DFT results

Q: What does DFT (r2SCAN) give for Hg2Mn3S2Te3 (space group R3m) (on the lattice of Hg2Zn3S2Te3)?
A: The average nearest-neighbor distance is 2.541 Å and the average first-shell bond length around the Mn site is 2.576 Å.

Q: What does PET-OMat-S (machine-learned potential) give for Ti₄WCu₃ (space group P4/mmm, no. 123)?
A: The elastic modulus C44 is 55.21 GPa, the ν_VRH is 0.360, the polycrystalline P-wave velocity is 4.838 km s⁻¹, the transverse elastic wave velocity in the polycrystal is 2.264 km s⁻¹ and the Debye temperature (elastic) is 307.6 K.

Q: What does DFT (PBEsol) give for CaHfO₃ (space group Imma, no. 74)?
A: The Hill-averaged shear modulus GH is 97.42 GPa, the modulus of elasticity (Hill average) is 246.4 GPa, the ν_VRH is 0.265, the polycrystalline P-wave velocity is 6.598 km s⁻¹ and the transverse elastic wave velocity in the polycrystal is 3.733 km s⁻¹.

Q: What does DFT (PBEsol) give for CoB₂ (space group P6₃/mmc, no. 194)?
A: The near-Fermi-level density of states (DOS, window half-width ≈ 0.2 eV) is 0.416 states/eV per atom.

Task: estimate the DFT (r2SCAN) result for Ba₂LaZrO₆ (space group C2/m, no. 12) (ε_[010] = -1.6%, uniaxial) (remark: without LO-TO splitting).
Answer: highest Γ-point phonon frequency 684 cm⁻¹

Q: What does DFT (PBEsol) give for BeMg₂CdTe₄ (space group P4̄2m, no. 111)?
A: The polycrystalline P-wave velocity is 3.708 km s⁻¹, the transverse elastic wave velocity in the polycrystal is 1.866 km s⁻¹ and the Debye temperature (elastic) is 199.7 K.

Q: What does DFT (r2SCAN) give for CaYS₂ (space group R3̄m, no. 166)?
A: The bulk resistivity × MFP, basal plane is 14.91 10⁻¹⁶ Ω m² and the ρλ along the c-axis is 23.65 10⁻¹⁶ Ω m².

Task: estimate the r2SCAN+D3(BJ) result for Cu₂TeI₅Br (space group P1, no. 1).
Answer: maximum phonon frequency at Γ (simulation cell) 200.2 cm⁻¹ and ΔH_mix relative to Cu₂TeBr₆ (R3̄) and Cu₂TeI₆ (R3̄) 3.030 meV atom⁻¹

Q: What does LDA (VWN) give for Rb₂AuI (space group Fm3̄m, no. 225) (constrained to the Cs₂AuI lattice)?
A: The calculated direct gap Eg,dir is 2.549 eV.

Task: estimate the DFT (LDA) result for CsH₂P (space group Cm, no. 8).
Answer: bulk modulus B 18 GPa

Q: What does DFT (LDA) give for CdO (space group Fm-3m) (-0.8% uniaxial strain along [001])?
A: The calculated bandgap energy is 0.00 eV.
When unstrained CdO (Fm-3m) is measured, the optical gap is 2.5 eV (direct).

Task: estimate the DFT (PBEsol) result for MnGa₂S₄ (space group I4̄, no. 82) (remark: without LO-TO splitting).
Answer: highest Γ-point phonon frequency 353 cm⁻¹

Q: What does r2SCAN+rVV10 give for Au₆In (space group P4/mmm, no. 123) (constrained to the Au₆Ag lattice)?
A: The calculated bandgap energy is 0.00 eV.

Task: estimate the DFT (PBEsol) result for HfPd₃Zn₂ (space group P4/mmm, no. 123).
Answer: bulk modulus B 161 GPa

Task: estimate the SCAN result for YScSn (space group P4/nmm, no. 129).
Answer: near-Fermi-level density of states (DOS, window half-width ≈ 0.2 eV) 0.759 states/eV per atom

Task: estimate the hybrid DFT (HSE06) result for CdGaAsSe (space group R3m, no. 160).
Answer: electron effective mass 0.06 m₀

Q: What does DFT (r2SCAN) give for chalcopyrite CdGeAs₂ (under uniaxial strain of +3% in the [110] direction, other dimensions fixed)?
A: The energy difference ΔE with respect to the unstrained lattice is 7.171 meV atom⁻¹ and the uniaxial stress σ (positive in tension) is 2.956 GPa.

Q: What does PET-OMat-S (machine-learned potential) give for Ag₂CuGeTe₄ (space group I4̄2m, no. 121)?
A: The ΔEf is -0.09 eV per atom.

Q: What does hybrid DFT (HSE06) give for Sc₃CdGa₂ (space group P4/mmm, no. 123)?
A: The bulk modulus B is 79 GPa.

Task: estimate the hybrid DFT (HSE06) result for Na₄BaSr₃As₄ (space group P4̄3m, no. 215).
Answer: transverse elastic wave velocity in the polycrystal 2.159 km s⁻¹ and Debye temperature (elastic) 225.3 K

Q: What does BEEF-vdW give for Ti₂AlN MAX phase (remark: doubtful: it includes the strain energy of another functional's geometry)?
A: The ΔEf is -1.13 eV per atom.

Q: What does GFN1-xTB (tight binding) give for Ge₇Si (space group P4̄3m, no. 215)?
A: The volume is 24.0 A^3/atom.

Task: estimate the mBEEF result for MgNb₂Ru₃ (space group P4/mmm, no. 123) (remark: doubtful: the average over energy may be far from the value at the Fermi level itself, and can even change the other way).
Answer: near-Fermi-level density of states (DOS, window half-width ≈ 0.2 eV) 0.380 states/eV per atom

Task: estimate the SevenNet-l3i5 (machine-learned potential) result for Na₅H₄F (space group C2/m, no. 12).
Answer: ΔEf -0.69 eV per atom

Task: estimate the hybrid DFT (HSE06) result for Bi₂OS₂ (space group Cmc2₁, no. 36).
Answer: calculated bandgap energy 2.05 eV
In experiments on Bi2OS2 (P4/nmm), the optical gap is 0.99 eV (from a Tauc plot that assumes a direct transition, at an unstated temperature, by diffuse reflectance, on a powder).

Task: estimate the DFT (PBEsol) result for WVSiN (space group Pmm2, no. 25).
Answer: lowest optical-branch frequency at the BZ center (negative for an imaginary mode) 132.6 cm⁻¹, electron-phonon mass enhancement parameter λ 0.522 and electron mean free path (EMFP) at 300 K 4.023 nm

Task: estimate the DFT (r2SCAN) result for CsScS₂ (space group P6₃/mmc, no. 194) (ε_[11̄00] = -3%, uniaxial).
Answer: lowest optical-branch frequency at the BZ center (negative for an imaginary mode) 48.23 cm⁻¹

Q: What does TM give for MgRh₂PtB (space group P4/mmm, no. 123)?
A: The volume is 13.7 A^3/atom.

Q: What does PET-OMat-S (machine-learned potential) give for YZr₂Rh₃ (space group P4/mmm, no. 123)?
A: The bulk modulus B is 127 GPa.

Q: What does DFT (PBEsol) give for YLuTa₂O₈ (space group C2, no. 5)?
A: The calculated bandgap energy is 4.02 eV.

Q: What does DFT (LDA) give for Mg₄As₂O (space group I4/mmm, no. 139)?
A: The ΔEf is -1.28 eV per atom.

Task: estimate the EAM (force field) result for CoPt₇ (space group Fm3̄m, no. 225).
Answer: bulk modulus B 290 GPa